First-principles data

GGA-PBE predicts that Mn21In2P6 in Fm-3m has a volume per atom of 12.2 Å³ per atom. GGA-PBEsol predicts that Bi3Fe2AlO9 in Cmmm has a volume per atom of 11.0 Å³ per atom. GGA-PBEsol predicts that ScInO3 in P63/mmc (-1.5% biaxial strain in the (10-10) plane) has a volume per atom of 12.6 Å³ per atom. SevenNet-l3i5 (machine-learned potential) gives Pt2NiAg2Cu7 in Pmm2 (+2% biaxial strain in the (001) plane) a volume per atom of 13.7 Å³ per atom. PET-OMat-S (machine-learned potential) predicts that MgCr4O8 in F-43m ((001) biaxial strain, ε = -0.5%) has a volume per atom of 11.5 Å³ per atom. PET-OMat-S (machine-learned potential) gives Hg4Zn2Se3Te3 in Pm a volume per atom of 31.2 Å³ per atom. GGA-PBEsol predicts that HLuO2 in Pa-3 has a volume per atom of 10.0 Å³ per atom. GGA-PBEsol predicts that InBSb2 in P3m1 has a volume per atom of 25.0 Å³ per atom. MACE-MPA-0 (machine-learned potential) gives HfZrO4 in P-4m2 a volume per atom of 11.5 Å³ per atom. PET-MAD-S 1.6 (machine-learned potential) predicts that Nb2Mo2CP3 in P3m1 has a volume per atom of 14.0 Å³ per atom. GFN1-xTB (tight binding) predicts that Ga8P7As in F-43m has a volume per atom of 22.7 Å³ per atom. GGA-PBE predicts that Zn3Ga in Immm ((001) biaxial strain, ε = -1%) has a volume per atom of 16.4 Å³ per atom. PET-MAD-S 1.6 (machine-learned potential) gives MgCdTe2 in P3m1 a volume per atom of 34.5 Å³ per atom. Measurements on GaSe (P63/mmc) find a volume of 24.13 Å³/atom (diffraction). RPBE+D3 gives γ-GaSe in R3m a volume per atom of 25.4 Å³ per atom. MACE-MPA-0 (machine-learned potential) gives Cu4SnAs in P4mm a volume per atom of 15.4 Å³ per atom. GGA-PBE gives Ga4P2AsSb in R3m a volume per atom of 23.8 Å³ per atom.